| compound | symmetry | measured | theory | calculated smallest direct band-gap energy Eg,dir [eV] |
|---|---|---|---|---|
| GdBiO3 | Ama2 | GdBiO3 (fluorite-type cubic, Fm-3m): band gap 2.25 eV (powder, UV-Vis diffuse reflectance) | HSE | 2.74 |